Relaxed structures from a DFT study of interstitial Co in InAs (F-43m)

They can include metastable forms and reference structures, such as a clean host or a free molecule. Learned potentials proposed many of the starting structures, and made any amorphous part.

A periodic cell (As27CoIn27, charge +3), relaxed in r2SCAN+rVV10 with forces of up to 0.13 eV/Å left:
55
Lattice="9.1235 0 -9.1235 0 9.1235 -9.1235 9.1235 9.1235 0" pbc="T T T"
As 10.681 10.687 -16.682
As 13.698 13.662 -16.74
As 16.721 16.737 -16.721
In 9.112 6.105 -15.188
In 15.189 12.167 -15.194
As 10.631 7.589 -13.672
As 13.706 10.576 -13.715
As 16.731 13.66 -13.699
As 7.633 10.696 -13.635
As 13.636 16.629 -13.642
As 10.839 13.827 -13.461
In 9.139 3.06 -12.16
In 6.205 6.091 -12.151
In 12.151 6.09 -12.151
In 9.101 9.09 -12.169
In 12.145 11.922 -12.159
In 15.196 9.096 -12.139
Co 12.198 15.406 -12.144
As 13.471 13.792 -10.833
As 16.691 10.679 -10.676
As 10.682 16.603 -10.699
As 10.64 4.562 -10.642
As 7.598 7.614 -10.598
As 13.669 7.595 -10.636
As 4.569 10.635 -10.617
As 10.586 10.575 -10.597
As 7.558 13.658 -10.604
In 9.081 0.143 -9.058
In 6.065 3.118 -9.125
In 12.161 3.059 -9.141
In 9.124 6.068 -9.126
In 15.188 6.112 -9.115
In 6.084 9.139 -9.094
In 12.166 9.098 -9.11
In 9.109 12.165 -9.116
In 3.024 6.088 -8.966
As 7.603 4.58 -7.583
As 4.582 7.61 -7.579
As 10.596 7.617 -7.608
As 7.59 10.66 -7.59
As 13.636 10.684 -7.624
As 10.601 13.656 -7.569
In 12.16 6.1 -6.214
In 6.141 0.152 -6.124
In 6.056 6.059 -6.06
In 3.015 9.087 -6.074
In 9.095 9.136 -6.084
In 3.028 3.059 -6.046
In 9.168 3.133 -6.034
As 7.569 7.613 -4.588
As 10.618 10.633 -4.57
As 4.536 4.564 -4.541
In 3.035 0.101 -3.03
In 6.045 3.058 -3.03
In 8.954 6.089 -3.028

A periodic cell (As27CoIn27, charge +3, atomic moments summing to 3.3 μB), relaxed in r2SCAN+rVV10 with forces of up to 0.13 eV/Å left:
55
Lattice="9.1235 0 -9.1235 0 9.1235 -9.1235 9.1235 9.1235 0" pbc="T T T"
As 10.677 10.656 -16.71
As 13.703 13.653 -16.75
As 16.724 16.697 -16.731
In 9.135 6.092 -15.199
In 12.152 9.108 -15.191
As 10.646 7.586 -13.682
As 13.704 10.618 -13.709
As 7.62 10.656 -13.651
As 16.743 13.651 -13.712
As 13.661 16.661 -13.669
As 10.711 13.736 -13.619
In 6.219 6.094 -12.171
In 12.163 6.082 -12.164
In 9.139 9.108 -12.174
In 15.191 9.106 -12.158
In 12.171 12.038 -12.162
Co 12.172 15.231 -12.158
As 10.65 4.554 -10.653
As 13.681 7.588 -10.65
As 16.715 10.646 -10.678
As 13.629 13.725 -10.707
As 10.658 16.659 -10.672
As 7.62 7.622 -10.617
As 4.574 10.632 -10.629
As 10.626 10.617 -10.626
As 7.58 13.65 -10.628
In 9.082 0.076 -9.064
In 6.12 3.042 -9.082
In 9.143 6.074 -9.145
In 6.094 9.137 -9.111
In 12.174 9.106 -9.138
In 9.123 12.163 -9.127
In 3.039 6.094 -8.991
As 7.606 4.603 -7.596
As 4.587 7.623 -7.584
As 10.616 7.617 -7.622
As 7.608 10.648 -7.605
As 13.654 10.643 -7.611
As 10.624 13.652 -7.588
In 12.178 6.094 -6.218
In 6.143 0.073 -6.122
In 3.043 3.047 -6.059
In 9.108 3.058 -6.099
In 6.057 6.073 -6.06
In 9.114 9.132 -6.093
In 6.084 12.16 -6.09
As 4.55 4.553 -4.552
As 7.584 7.617 -4.59
As 10.627 10.632 -4.577
In 3.041 0.08 -3.039
In 6.058 3.046 -3.043
In 0.021 3.05 -3.04
In 8.987 6.093 -3.032
In 3.039 3.049 -0.022
In 6.072 6.087 -0.014

A periodic cell (As27CoIn27, charge +3, atomic moments summing to 2 μB), relaxed in r2SCAN+rVV10 with forces of up to 0.30 eV/Å left:
55
Lattice="9.1235 0 -9.1235 0 9.1235 -9.1235 9.1235 9.1235 0" pbc="T T T"
As 10.671 10.687 -16.671
As 13.709 13.662 -16.731
As 16.714 16.734 -16.719
In 9.106 6.105 -15.197
In 12.144 9.098 -15.192
As 10.63 7.582 -13.674
As 13.694 10.593 -13.702
As 16.727 13.657 -13.707
As 13.663 16.705 -13.672
As 7.606 10.663 -13.634
As 10.701 13.721 -13.598
In 9.125 3.07 -12.159
In 6.194 6.096 -12.176
In 12.155 6.09 -12.155
In 9.12 9.106 -12.159
In 12.156 12.021 -12.162
In 15.19 9.106 -12.15
Co 12.193 15.364 -12.101
As 16.699 10.662 -10.669
As 13.627 13.699 -10.702
As 10.638 4.56 -10.64
As 7.608 7.608 -10.611
As 13.674 7.586 -10.637
As 10.615 10.6 -10.614
As 4.57 10.656 -10.607
As 7.576 13.663 -10.608
As 10.62 16.742 -10.642
In 6.101 3.054 -9.086
In 12.157 3.074 -9.123
In 9.136 6.09 -9.125
In 15.197 6.102 -9.116
In 6.076 9.129 -9.105
In 12.16 9.102 -9.122
In 9.105 12.151 -9.118
In 9.081 0.128 -9.048
In 3.011 6.081 -9.023
As 7.593 4.602 -7.587
As 4.556 7.603 -7.594
As 10.625 7.605 -7.598
As 7.596 10.623 -7.591
As 13.627 10.67 -7.617
As 10.59 13.67 -7.592
In 12.167 6.069 -6.178
In 6.12 0.123 -6.133
In 3.017 3.082 -6.068
In 9.103 3.084 -6.061
In 6.049 6.095 -6.06
In 9.111 9.124 -6.074
In 6.073 12.149 -6.077
As 4.543 4.56 -4.55
As 7.578 7.604 -4.568
As 10.61 10.661 -4.58
In 3.04 0.141 -3.043
In 6.055 3.072 -3.024
In 9.009 6.102 -2.998

A periodic cell (As27CoIn27, charge +1, atomic moments summing to 1.9 μB), relaxed in r2SCAN+rVV10 with forces of up to 0.14 eV/Å left:
55
Lattice="9.1235 0 -9.1235 0 9.1235 -9.1235 9.1235 9.1235 0" pbc="T T T"
As 13.712 13.654 -16.757
As 10.671 10.646 -16.721
As 16.731 16.695 -16.731
As 10.649 7.581 -13.69
As 7.621 10.644 -13.681
As 13.705 10.595 -13.711
As 16.75 13.652 -13.714
As 13.67 16.743 -13.671
As 10.664 13.692 -13.628
Co 12.623 14.71 -12.612
In 6.19 6.077 -12.193
In 9.123 9.095 -12.181
In 12.16 11.992 -12.156
As 10.655 4.553 -10.657
As 13.691 7.586 -10.651
As 16.721 10.648 -10.672
As 4.583 10.65 -10.65
As 7.618 13.676 -10.653
As 13.628 13.681 -10.651
As 7.609 7.603 -10.63
As 10.612 10.585 -10.613
As 10.62 16.782 -10.617
In 9.09 0.046 -9.089
In 6.123 3.034 -9.121
In 3.003 6.123 -9.106
In 9.143 6.075 -9.14
In 6.078 9.125 -9.122
In 12.186 9.101 -9.12
In 9.124 12.166 -9.121
As 7.616 4.578 -7.607
As 4.572 7.593 -7.608
As 10.632 7.606 -7.612
As 7.612 10.63 -7.612
As 13.689 10.642 -7.615
As 10.652 13.673 -7.613
In 12.203 6.086 -6.194
In 6.131 0.015 -6.121
In 3.06 3.048 -6.09
In 9.134 3.035 -6.11
In 6.085 6.08 -6.08
In 3.039 9.091 -6.09
In 9.126 9.127 -6.077
In 6.087 12.146 -6.09
In 9.144 15.193 -6.092
As 4.572 4.556 -4.568
As 7.609 7.596 -4.572
As 10.653 10.65 -4.583
In 6.094 3.048 -3.052
In 3.026 0.046 -3.024
In 0.023 3.035 -3.048
In 3.053 6.072 -3.05
In 9.111 6.127 -3.003
In 6.091 9.098 -3.041
In 3.045 3.035 -0.022
In 6.095 6.073 -0.024

A periodic cell (As27CoIn27, charge -1), relaxed in r2SCAN+rVV10 with forces of up to 0.38 eV/Å left:
55
Lattice="9.1235 0 -9.1235 0 9.1235 -9.1235 9.1235 9.1235 0" pbc="T T T"
As 13.757 13.614 -16.789
As 16.692 16.768 -16.687
As 10.655 10.768 -16.611
In 12.283 15.167 -15.273
In 9.245 12.434 -15.033
As 13.803 10.485 -13.804
As 10.656 7.583 -13.708
As 7.675 10.721 -13.696
As 16.79 13.613 -13.747
As 13.733 16.729 -13.725
As 10.956 13.855 -13.442
In 12.272 11.914 -12.271
In 15.277 15.166 -12.274
In 9.115 9.109 -12.198
In 6.067 12.114 -12.161
In 12.094 18.053 -12.109
In 9.116 15.246 -12.002
Co 11.696 15.359 -11.698
As 13.446 13.853 -10.943
As 10.663 4.535 -10.657
As 7.621 7.552 -10.691
As 13.712 7.586 -10.652
As 4.528 10.552 -10.7
As 10.678 10.58 -10.675
As 16.604 10.775 -10.647
As 7.581 13.634 -10.636
As 10.415 16.937 -10.431
In 6.072 9.063 -9.177
In 3.066 12.11 -9.162
In 9.162 12.132 -9.168
In 15.031 12.44 -9.23
In 9.137 6.069 -9.13
In 12.202 9.112 -9.111
In 6.122 15.206 -9.125
In 11.981 15.252 -9.113
In 8.942 0.285 -8.94
As 4.554 7.528 -7.66
As 7.664 10.543 -7.67
As 13.697 10.723 -7.665
As 7.612 4.564 -7.607
As 10.697 7.553 -7.615
As 10.627 13.634 -7.581
In 3.038 9.063 -6.166
In 6.162 12.09 -6.156
In 6.068 0.103 -6.061
In 6.094 6.077 -6.094
In 9.173 9.065 -6.078
In 12.155 12.119 -6.065
In 9.124 15.206 -6.114
As 4.572 4.535 -4.573
As 7.655 7.535 -4.555
As 10.688 10.559 -4.532
In 3.061 6.065 -3.053
In 9.16 12.112 -3.055
In 6.165 9.069 -3.037

A periodic cell (As27CoIn27, charge -1, atomic moments summing to 1.7 μB), relaxed in r2SCAN+rVV10 with forces of up to 0.18 eV/Å left:
55
Lattice="9.1235 0 -9.1235 0 9.1235 -9.1235 9.1235 9.1235 0" pbc="T T T"
As 13.771 13.639 -16.899
As 16.765 16.674 -16.766
As 10.693 10.634 -16.735
In 15.259 18.216 -15.25
In 9.209 12.198 -15.206
In 14.43 12.857 -14.457
As 16.896 13.586 -13.818
As 10.647 7.56 -13.705
As 13.672 10.453 -13.664
As 7.648 10.633 -13.719
As 13.701 16.698 -13.702
As 10.766 13.684 -13.607
Co 12.962 14.377 -12.963
In 6.314 6.033 -12.296
In 9.108 9.067 -12.183
In 6.102 12.136 -12.183
In 9.165 15.204 -12.189
In 12.196 18.218 -12.178
In 12.125 11.861 -12.108
As 13.61 13.678 -10.755
As 10.657 4.534 -10.672
As 13.699 7.566 -10.658
As 4.604 10.59 -10.669
As 16.739 10.631 -10.697
As 7.674 13.642 -10.706
As 7.579 7.599 -10.625
As 10.644 16.742 -10.64
As 10.537 10.546 -10.545
In 3.079 6.089 -9.159
In 9.143 6.071 -9.161
In 3.073 12.127 -9.191
In 15.214 12.192 -9.206
In 9.124 0.031 -9.12
In 12.182 9.077 -9.113
In 6.197 9.224 -9.033
In 9.031 12.106 -9.021
As 4.612 7.588 -7.652
As 10.72 13.641 -7.676
As 7.632 4.539 -7.633
As 10.599 7.614 -7.606
As 13.725 10.627 -7.648
As 7.411 10.866 -7.396
In 12.267 6.082 -6.309
In 9.042 9.225 -6.18
In 9.23 15.162 -6.165
In 6.108 6.073 -6.106
In 3.053 9.039 -6.122
In 12.196 12.132 -6.101
As 4.591 4.537 -4.588
As 7.661 7.577 -4.607
As 10.692 10.579 -4.601
In 3.063 6.051 -3.066
In 6.133 9.03 -3.055
In 9.196 12.112 -3.087
In 6.158 6.05 -0.108

A periodic cell (As27CoIn27, atomic moments summing to 1.1 μB), relaxed in r2SCAN+rVV10 with forces of up to 0.20 eV/Å left:
55
Lattice="9.1235 0 -9.1235 0 9.1235 -9.1235 9.1235 9.1235 0" pbc="T T T"
As 13.726 13.646 -16.773
As 10.652 10.676 -16.7
As 16.717 16.71 -16.717
In 12.246 15.17 -15.267
In 6.098 9.129 -15.212
In 9.164 12.227 -15.177
As 10.643 7.593 -13.69
As 13.738 10.557 -13.735
As 7.625 10.656 -13.69
As 16.776 13.641 -13.73
As 10.688 13.732 -13.572
As 13.651 16.753 -13.649
Co 12.696 14.632 -12.679
In 9.11 9.106 -12.169
In 12.223 12.001 -12.21
In 6.086 12.158 -12.171
In 15.268 15.155 -12.242
As 10.651 4.56 -10.652
As 7.583 7.569 -10.669
As 4.566 10.634 -10.652
As 16.703 10.675 -10.655
As 13.577 13.721 -10.669
As 13.689 7.595 -10.643
As 10.645 10.606 -10.648
As 7.605 13.672 -10.649
As 10.583 16.783 -10.588
In 6.071 3.099 -9.151
In 9.074 0.07 -9.071
In 2.994 6.122 -9.107
In 9.133 6.093 -9.132
In 6.083 9.107 -9.139
In 12.172 9.112 -9.109
In 9.14 12.162 -9.138
As 7.614 4.575 -7.606
As 4.563 7.595 -7.613
As 10.666 7.573 -7.588
As 7.627 10.614 -7.631
As 13.697 10.654 -7.621
As 10.65 13.67 -7.606
In 3.056 3.037 -6.086
In 0.024 6.074 -6.098
In 6.086 6.088 -6.087
In 3.032 9.098 -6.103
In 9.141 9.112 -6.084
In 6.1 12.142 -6.1
As 4.569 4.557 -4.567
As 7.612 7.597 -4.569
As 10.656 10.635 -4.569
In 3.003 0.006 -3.003
In 0.025 3.029 -3.046
In 3.052 6.079 -3.05
In 9.105 6.121 -2.999
In 6.107 9.095 -3.03
In 3.044 3.031 -0.019
In 6.098 6.076 -0.021

A periodic cell (As27CoIn27, charge +2, atomic moments summing to 2.7 μB), relaxed in r2SCAN+rVV10 with forces of up to 0.11 eV/Å left:
55
Lattice="9.1235 0 -9.1235 0 9.1235 -9.1235 9.1235 9.1235 0" pbc="T T T"
As 10.669 10.663 -16.701
As 13.689 13.667 -16.742
As 16.718 16.718 -16.713
In 9.118 6.091 -15.183
In 12.146 9.113 -15.183
In 15.19 12.169 -15.197
As 10.632 7.599 -13.672
As 13.694 10.624 -13.693
As 7.615 10.669 -13.653
As 16.726 13.664 -13.689
As 13.652 16.686 -13.669
As 10.698 13.732 -13.62
In 6.167 6.093 -12.159
In 12.154 6.093 -12.154
In 9.12 9.121 -12.163
In 12.155 12.05 -12.154
In 9.121 3.054 -12.143
In 15.192 9.122 -12.141
Co 12.172 15.304 -12.131
As 13.618 13.716 -10.681
As 10.637 4.567 -10.643
As 7.599 7.624 -10.62
As 13.672 7.602 -10.639
As 4.572 10.646 -10.626
As 10.614 10.627 -10.614
As 16.699 10.662 -10.648
As 7.58 13.673 -10.622
As 10.651 16.692 -10.642
In 9.084 0.088 -9.068
In 6.081 3.061 -9.087
In 12.154 3.052 -9.139
In 9.12 6.084 -9.132
In 15.192 6.101 -9.124
In 6.08 9.136 -9.103
In 12.165 9.119 -9.122
In 9.114 12.172 -9.112
In 3.021 6.096 -9.001
As 7.595 4.595 -7.59
As 4.572 7.622 -7.576
As 10.606 7.626 -7.615
As 7.589 10.661 -7.596
As 13.648 10.656 -7.599
As 10.62 13.662 -7.57
In 12.159 6.099 -6.192
In 6.113 0.086 -6.1
In 9.118 3.068 -6.083
In 6.06 6.082 -6.057
In 9.099 9.137 -6.084
In 3.033 3.049 -6.047
As 7.578 7.624 -4.57
As 10.608 10.646 -4.565
As 4.543 4.567 -4.545
In 3.029 0.098 -3.034
In 6.063 3.058 -3.038
In 9.017 6.101 -3.029

A periodic cell (As27CoIn27, charge +2, atomic moments summing to 2.6 μB), relaxed in r2SCAN+rVV10 with forces of up to 0.28 eV/Å left:
55
Lattice="9.1235 0 -9.1235 0 9.1235 -9.1235 9.1235 9.1235 0" pbc="T T T"
As 10.602 10.592 -16.796
As 13.737 13.649 -16.689
As 16.734 16.677 -16.728
In 12.18 15.163 -15.209
In 9.131 12.124 -15.058
As 10.634 7.566 -13.704
As 7.576 10.566 -13.685
As 13.705 10.617 -13.682
As 10.696 13.648 -13.655
As 16.741 13.654 -13.692
As 13.685 16.698 -13.703
In 9.141 9.093 -12.17
In 6.096 12.144 -12.173
In 15.185 15.149 -12.202
In 12.186 12.105 -12.136
In 9.135 15.146 -12.15
As 7.552 7.586 -10.706
As 4.579 10.571 -10.693
As 16.705 10.573 -10.678
As 10.657 16.673 -10.658
As 10.618 4.492 -10.644
As 13.703 7.554 -10.609
As 10.647 10.592 -10.646
As 7.615 13.626 -10.647
As 13.689 13.656 -10.649
In 9.109 6.231 -9.151
In 15.174 12.09 -9.171
In 6.084 9.096 -9.12
In 12.172 9.1 -9.127
In 3.208 12.134 -9.138
In 9.133 12.114 -9.129
In 6.117 15.149 -9.125
In 12.159 15.16 -9.126
Co 9.632 3.534 -8.607
As 7.607 4.494 -7.644
As 4.554 7.565 -7.626
As 10.675 7.583 -7.583
As 7.615 10.59 -7.617
As 13.681 10.614 -7.607
As 10.639 13.642 -7.623
In 3.079 9.1 -6.055
In 9.133 9.101 -6.086
In 15.195 9.078 -6.124
In 6.132 12.105 -6.077
In 12.154 12.139 -6.105
In 9.138 15.16 -6.101
In 6.069 6.112 -6.041
As 4.56 4.506 -4.573
As 7.648 7.555 -4.557
As 10.654 10.612 -4.577
In 3.093 6.113 -3.063
In 6.066 9.048 -3.068
In 12.142 9.076 -3.067
In 9.094 12.088 -3.081
In 9.084 9.03 -0.06

A periodic cell (As27CoIn27, charge +2, atomic moments summing to 2.6 μB), relaxed in r2SCAN+rVV10 with forces of up to 0.21 eV/Å left:
55
Lattice="9.1235 0 -9.1235 0 9.1235 -9.1235 9.1235 9.1235 0" pbc="T T T"
As 10.683 10.619 -16.685
As 13.725 13.683 -16.727
As 16.804 16.687 -16.692
Co 8.69 9.482 -15.654
As 10.694 7.621 -13.697
As 7.673 10.617 -13.729
As 13.748 10.676 -13.68
As 10.725 13.72 -13.65
As 16.764 13.673 -13.689
As 13.704 16.684 -13.676
In 6.147 6.081 -12.169
In 12.231 12.176 -12.15
In 9.193 9.124 -12.128
As 10.65 4.559 -10.677
As 7.636 7.617 -10.662
As 13.705 7.631 -10.679
As 4.598 10.618 -10.667
As 10.685 10.675 -10.653
As 16.747 10.657 -10.676
As 7.652 13.685 -10.66
As 10.709 16.692 -10.665
As 13.734 13.71 -10.65
In 9.159 6.105 -9.154
In 12.163 9.117 -9.15
In 6.119 3.051 -9.148
In 3.099 6.085 -9.108
In 6.136 9.135 -9.129
In 9.153 12.166 -9.124
As 13.688 10.658 -7.666
As 7.626 4.583 -7.649
As 4.616 7.613 -7.62
As 10.668 7.601 -7.626
As 7.645 10.644 -7.616
As 10.691 13.675 -7.628
In 9.19 3.215 -6.087
In 6.129 6.102 -6.103
In 12.189 6.097 -6.119
In 3.161 9.118 -6.051
In 9.158 9.124 -6.106
In 15.077 9.135 -6.092
In 6.141 12.167 -6.103
In 12.184 12.151 -6.102
In 0.095 6.018 -6.043
As 4.584 4.566 -4.622
As 7.64 7.607 -4.586
As 10.679 10.627 -4.589
In 3.066 0.005 -3.066
In 9.143 6.106 -3.061
In 6.129 9.123 -3.072
In 9.169 12.146 -3.078
In 6.061 3.109 -3.041
In 3.091 6.068 -3.046
In 3.099 3.1 -0.069
In 6.065 6.082 -0.069
In 9.186 9.142 -0.137

A periodic cell (As27CoIn27, charge +1, atomic moments summing to 1.9 μB), relaxed in r2SCAN+rVV10 with forces of up to 0.19 eV/Å left:
55
Lattice="9.1235 0 -9.1235 0 9.1235 -9.1235 9.1235 9.1235 0" pbc="T T T"
In 18.206 18.215 -18.233
As 10.608 10.595 -16.708
As 13.665 13.666 -16.712
As 16.696 16.693 -16.716
In 12.134 9.092 -15.178
As 10.615 7.57 -13.671
As 7.587 10.646 -13.686
As 13.661 10.611 -13.681
As 16.749 13.617 -13.729
As 10.617 13.657 -13.656
As 13.691 16.696 -13.691
In 9.117 9.129 -12.185
In 15.184 9.101 -12.159
In 12.139 12.117 -12.162
In 15.212 15.016 -12.178
In 12.143 6.066 -12.146
Co 5.607 8.605 -11.7
As 7.599 7.568 -10.669
As 10.614 4.539 -10.637
As 13.662 7.584 -10.64
As 10.62 10.615 -10.636
As 16.706 10.609 -10.639
As 4.539 10.661 -10.647
As 13.655 13.616 -10.629
As 7.575 13.669 -10.627
As 10.592 16.686 -10.626
In 12.096 3.033 -9.064
In 9.107 6.033 -9.068
In 15.173 6.069 -9.121
In 12.147 9.101 -9.126
In 15.188 12.113 -9.114
In 9.12 12.164 -9.133
In 12.167 15.197 -9.142
In 6.043 9.111 -9.002
As 7.555 4.531 -7.592
As 4.524 7.561 -7.564
As 10.619 7.595 -7.593
As 7.606 10.641 -7.599
As 13.657 10.611 -7.598
As 10.64 13.676 -7.62
In 6.088 0.005 -6.092
In 9.115 3.04 -6.088
In 12.1 6.037 -6.079
In 6.055 6.054 -6.054
In 9.087 9.095 -6.07
In 6.047 12.124 -6.083
In 12.155 12.161 -6.1
In 9.124 15.192 -6.099
As 4.522 4.542 -4.552
As 7.575 7.577 -4.555
As 10.612 10.644 -4.593
In 6.074 3.056 -3.05
In 9.08 6.058 -3.033
In 12.021 9.122 -3.025
In 9.108 12.126 -3.023

A periodic cell (As27CoIn27, charge +1, atomic moments summing to 1.9 μB), relaxed in r2SCAN+rVV10 with forces of up to 0.19 eV/Å left:
55
Lattice="9.1235 0 -9.1235 0 9.1235 -9.1235 9.1235 9.1235 0" pbc="T T T"
In 18.211 18.236 -18.214
As 10.626 10.651 -16.733
As 13.661 13.655 -16.73
As 16.68 16.712 -16.734
In 12.116 9.115 -15.194
In 15.186 18.233 -15.194
As 10.625 7.592 -13.67
As 7.579 10.637 -13.697
As 13.734 10.637 -13.673
As 10.619 13.694 -13.735
As 16.731 13.719 -13.726
As 13.651 16.72 -13.692
In 9.081 9.113 -12.177
In 12.018 12.186 -12.155
In 9.119 15.185 -12.163
In 15.209 15.229 -12.203
Co 14.653 11.637 -11.678
As 10.619 4.539 -10.66
As 4.541 10.636 -10.663
As 16.694 10.637 -10.717
As 7.587 13.665 -10.665
As 13.662 13.718 -10.669
As 10.607 16.733 -10.656
As 13.66 7.535 -10.641
As 7.576 7.595 -10.649
As 10.59 10.615 -10.642
In 9.124 6.092 -9.156
In 12.169 9.124 -9.157
In 2.973 6.11 -9.077
In 6.058 9.124 -9.142
In 9.086 12.155 -9.13
In 6.074 15.158 -9.121
In 6.037 3.054 -9.032
As 7.609 4.571 -7.624
As 4.547 7.615 -7.601
As 10.644 7.606 -7.637
As 7.577 10.626 -7.616
As 13.654 10.614 -7.586
As 10.618 13.653 -7.608
In 9.092 3.026 -6.093
In 0.007 6.106 -6.114
In 6.048 6.061 -6.111
In 12.164 6.09 -6.113
In 9.123 9.126 -6.116
In 12.14 12.149 -6.081
In 6.105 12.184 -6.108
As 4.546 4.542 -4.584
As 7.632 7.542 -4.627
As 10.62 10.626 -4.572
In 6.061 3.033 -3.056
In 3.021 6.044 -3.064
In 6.106 8.927 -3.059
In 9.118 12.189 -3.098
In 12.141 9.121 -3.046
In 3.026 3.031 -0.022

A periodic cell (As27CoIn27, charge +1, atomic moments summing to 1.9 μB), relaxed in r2SCAN+rVV10 with forces of up to 0.18 eV/Å left:
55
Lattice="9.1235 0 -9.1235 0 9.1235 -9.1235 9.1235 9.1235 0" pbc="T T T"
As 10.657 10.689 -16.68
As 13.694 13.653 -16.747
As 16.714 16.736 -16.715
In 9.108 6.088 -15.197
In 12.141 9.111 -15.194
In 15.195 12.156 -15.2
As 10.627 7.594 -13.677
As 13.687 10.614 -13.693
As 7.628 10.691 -13.655
As 16.739 13.648 -13.696
As 13.715 16.708 -13.714
As 10.739 13.792 -13.573
In 6.162 6.089 -12.195
In 12.152 6.088 -12.154
In 9.11 9.115 -12.164
In 15.195 9.119 -12.139
In 12.162 12.052 -12.146
Co 12.18 15.375 -12.12
As 13.603 13.749 -10.707
As 10.636 4.56 -10.642
As 7.595 7.61 -10.628
As 13.674 7.597 -10.634
As 4.544 10.617 -10.641
As 10.615 10.616 -10.618
As 16.69 10.679 -10.644
As 7.561 13.652 -10.62
As 10.582 16.712 -10.604
In 9.078 0.103 -9.056
In 6.074 3.114 -9.111
In 9.125 6.087 -9.128
In 15.198 6.093 -9.114
In 6.07 9.124 -9.113
In 12.169 9.12 -9.112
In 9.107 12.159 -9.112
In 2.984 6.095 -9.034
As 7.604 4.603 -7.58
As 4.55 7.61 -7.593
As 10.624 7.614 -7.606
As 7.589 10.635 -7.597
As 13.663 10.681 -7.618
As 10.611 13.655 -7.572
In 12.203 6.106 -6.174
In 6.123 0.102 -6.105
In 3.028 3.037 -6.055
In 6.051 6.086 -6.064
In 9.108 9.125 -6.076
In 9.151 3.128 -6.037
As 7.573 7.614 -4.566
As 10.635 10.618 -4.553
As 4.54 4.561 -4.549
In 0.011 3.031 -3.031
In 6.045 3.035 -3.034
In 9.007 6.103 -2.993
In 12.151 9.122 -3.034
In 3.031 3.036 -0.015

A periodic cell (As27CoIn27, charge +2, atomic moments summing to 2.6 μB), relaxed in r2SCAN+rVV10 with forces of up to 0.12 eV/Å left:
55
Lattice="9.1235 0 -9.1235 0 9.1235 -9.1235 9.1235 9.1235 0" pbc="T T T"
As 13.693 13.625 -16.766
As 10.674 10.625 -16.732
As 16.723 16.671 -16.724
As 10.649 7.579 -13.683
As 13.7 10.607 -13.702
As 7.631 10.652 -13.675
As 16.763 13.623 -13.694
As 13.688 16.69 -13.695
As 10.649 13.737 -13.635
Co 12.59 14.84 -12.629
In 6.256 6.084 -12.167
In 9.144 9.111 -12.182
In 12.174 12.037 -12.161
In 3.022 9.132 -12.126
As 10.657 4.538 -10.663
As 13.682 7.579 -10.655
As 4.588 10.62 -10.662
As 16.735 10.62 -10.678
As 13.635 13.73 -10.654
As 7.633 7.631 -10.609
As 10.614 10.629 -10.62
As 7.59 13.665 -10.64
As 10.633 16.72 -10.608
In 9.149 6.058 -9.154
In 9.093 0.02 -9.088
In 6.142 3.025 -9.143
In 6.084 9.138 -9.103
In 12.183 9.112 -9.15
In 9.118 12.184 -9.109
In 3.021 6.11 -9.043
As 7.612 4.58 -7.613
As 4.585 7.606 -7.585
As 10.605 7.632 -7.645
As 7.612 10.645 -7.601
As 13.677 10.65 -7.637
As 10.648 13.661 -7.581
In 12.169 6.093 -6.27
In 6.16 0.067 -6.159
In 3.062 3.037 -6.073
In 9.143 3.028 -6.134
In 0.016 6.065 -6.067
In 6.084 6.075 -6.073
In 3.036 9.096 -6.076
In 9.114 9.133 -6.074
In 6.081 12.153 -6.081
As 4.569 4.553 -4.566
As 7.598 7.601 -4.574
As 10.674 10.61 -4.579
In 6.081 3.045 -3.054
In 0.046 3.004 -3.047
In 3.049 6.067 -3.05
In 9.061 6.123 -2.994
In 6.078 9.095 -3.041
In 3.042 3.009 -0.045
In 6.068 6.068 -0.017
